Q: What does r2SCAN+rVV10+SOC give for cubic Ba2SrWO6 [#225]?
A: The V/N is 15.8 Å^3/atom.

Task: estimate the SCAN result for hexagonal NbIr3 [#194] (remark: doubtful: it includes the strain energy of another functional's geometry).
Answer: ΔE_f -0.70 eV atom⁻¹

Q: What does MS0 give for tetragonal TaNi6Cd [#123] (lattice fixed to that of TaNi6In)?
A: The density of electronic states g(E) within roughly 0.2 eV on either side of the Fermi level is 0.831 states/eV per atom.

Q: What does PET-MAD-S 1.6 (machine-learned potential) give for tetragonal MoNb2W3 [#123]?
A: The lowest ω_opt(Γ) (< 0 if imaginary) is 77.94 cm^-1.

Q: What does hybrid DFT (HSE06) give for hexagonal ScNiSi [#189]?
A: The theoretical band gap E_g is 0.00 eV.

Q: What does DFT (PBEsol) give for Mo2SnS6 [P-3m1] (remark: doubtful: it includes the strain energy of another functional's geometry)?
A: The ΔE_f is -0.51 eV atom⁻¹.

Q: What does hybrid DFT (HSE06) give for orthorhombic CdZnO2 [#31]?
A: The theoretical direct gap E_g,dir is 1.613 eV.

Task: estimate the DFT (r2SCAN) result for LiNbO3-type magnesium titanate [#161].
Answer: lowest ω_opt(Γ) (< 0 if imaginary) 250.0 cm^-1, Tr(κ_L)/3 at 300 K 12.62 W/mK, 300 K lattice thermal conductivity (LTC) transverse to the c axis 12.67 W/mK, c-axis component of the lattice thermal conductivity tensor at 300 K 12.52 W/mK and orientation-averaged phonon thermal conductivity at 300 K for isotopically pure material 12.77 W/mK
Experiment gives MgTiO3 (R-3) a thermal conductivity of 7.53 W/(m K) (commercial dielectric ceramic grade) and a thermal conductivity of 6.7 W/(m K) (ceramic, 298 K, 1.7% porosity).

Q: What does PET-OMAD-S+D3(BJ) (machine-learned potential) give for LaYO4 [P1] (+3% biaxial strain in the (010) plane)?
A: The V/N is 14.4 Å^3/atom.

Q: What does hybrid DFT (HSE06) give for tetragonal Ti2Rh [#139]?
A: The avg. Fermi velocity v_F is 5.465 10⁵ m/s.

Q: What does DFT (r2SCAN) give for B3AlP3As [Amm2]?
A: The lowest ω_opt(Γ) (< 0 if imaginary) is 85.50 cm^-1.

Q: What does DFT (r2SCAN) give for MgSc3Pt2 [P4/mmm]?
A: The density of electronic states g(E) within roughly 0.2 eV on either side of the Fermi level is 0.614 states/eV per atom.

Task: estimate the r2SCAN+rVV10 result for TaMnTe4 [P2/m] (remark: without LO-TO splitting).
Answer: highest-frequency Γ mode without LO–TO splitting 218 cm^-1

Q: What does DFT (PBEsol) give for rhombohedral TaNb5N6 [#155]?
A: The compression modulus is 342 GPa.

Task: estimate the Stillinger-Weber (force field) result for zinc-blende ZnTe (+2.4% uniaxial strain parallel to [110]).
Answer: strain energy per atom 3.001 meV atom⁻¹ and axial stress under uniaxial loading (tensile positive) 1.482 GPa

Q: What does SOGGA give for tetragonal CuAgIn2Se4 [#82]?
A: The maximum phonon frequency at Γ (simulation cell) is 212.3 cm^-1.

Q: What does SCAN+rVV10 give for rhombohedral RaSrSeTe [#160]?
A: The theoretical direct gap E_g,dir is 2.557 eV.

Q: What does DFT (r2SCAN) give for full-Heusler MnCo2Ge (at 5 GPa)?
A: The density of electronic states g(E) within roughly 0.2 eV on either side of the Fermi level is 0.305 states/eV per atom, the avg. Fermi velocity v_F is 5.522 10⁵ m/s, the spin polarization ratio near the Fermi energy is 84.24 % and the largest atomic spin magnetic moment is 3.208 Bohr magnetons.
In experiments on MnCo2Ge (L21, Fm-3m) at ambient pressure, the ordered moment is 3.6 μB (for Mn).

Q: What does r2SCAN+rVV10 give for LiNi2IO6 [R3]?
A: The electron effective mass is 0.60 m₀.

Q: What does r2SCAN-L give for fct iron platinum (+3% uniaxial strain parallel to [100])?
A: The density of electronic states g(E) within roughly 0.2 eV on either side of the Fermi level is 0.700 states/eV per atom, the avg. Fermi velocity v_F is 4.684 10⁵ m/s, the spin polarization ratio near the Fermi energy is -52.61 %, the largest atomic spin magnetic moment is 3.061 Bohr magnetons and the axial stress under uniaxial loading (tensile positive) is 7.061 GPa.
Experimentally, FePt (P4/mmm) has an ordered moment of 2.8 μB (for Fe, by neutron diffraction, on a bulk sample).

Task: estimate the DFT (r2SCAN) result for hexagonal SrIn5 [#191].
Answer: lowest ω_opt(Γ) (< 0 if imaginary) 39.20 cm^-1

Q: What does DFT (PBEsol) give for rhombohedral InAl4P4N [#160]?
A: The compression modulus is 89 GPa.

Q: What does DFT (r2SCAN) give for cubic Cu3Ni [#221] (remark: without LO-TO splitting)?
A: The highest-frequency Γ mode without LO–TO splitting is 269 cm^-1.

Task: estimate the DFT (PBEsol) result for orthorhombic trititanium aluminide (Ti3Al) [#59] (remark: without LO-TO splitting).
Answer: highest-frequency Γ mode without LO–TO splitting 338 cm^-1